DFT results

hexagonal Na3Sb [P63/mmc] / MS2 / formation enthalpy -0.45 eV atom⁻¹ [measured: formation enthalpy = -47.2 kcal/mol, or -0.512 eV/atom (Na3Bi type, 298 K)]
zinc-blende CdSe [F-43m, no. 216] / revPBE+D3 / formation enthalpy -0.51 eV atom⁻¹ [measured: CdSe (α, P63mc): formation enthalpy = -147.1 kJ/mol (298.15 K, third-law evaluation, Knudsen effusion vapour pressure)]
Ti2InC [P63/mmc] / optB88-vdW / formation enthalpy -0.72 eV atom⁻¹
Na2B8O13 [P21/c, no. 14] / LAK / formation enthalpy -2.54 eV atom⁻¹ [measured: formation enthalpy = -1413.2 kcal/mol (298 K)]
Li(H2SeO3)(HSeO3) [Pc, no. 7] / PBE0 / formation enthalpy -1.05 eV atom⁻¹ [measured: formation enthalpy = -1371.7 kJ/mol (single crystal, 298.15 K, solution calorimetry)]
Pb3(B3O7)(NO3) [Pnma] / hybrid DFT (HSE06) / formation enthalpy -1.63 eV atom⁻¹
forsterite (Mg2SiO4) [Pnma] / vdW-DF3-opt2 / formation enthalpy -3.01 eV atom⁻¹ [measured: formation enthalpy = -520.02 kcal/mol (298.15 K)]
Cs2CdSn3Se8 [P212121, no. 19] / BEEF-vdW / formation enthalpy -0.70 eV atom⁻¹
bytízite (Cu3SbSe3) / LAK / formation enthalpy -0.20 eV atom⁻¹ [measured: formation enthalpy = -164 kJ/mol (powder, 298 K, EMF)]
Yb2CdS4 thiospinel / vdW-DF-cx / formation enthalpy -1.42 eV atom⁻¹
SnNb2O6 [C2/c, no. 15] / DFT (PBE) / formation enthalpy -2.38 eV atom⁻¹
TmAu2 [I4/mmm, no. 139] / HSEsol / formation enthalpy -0.94 eV atom⁻¹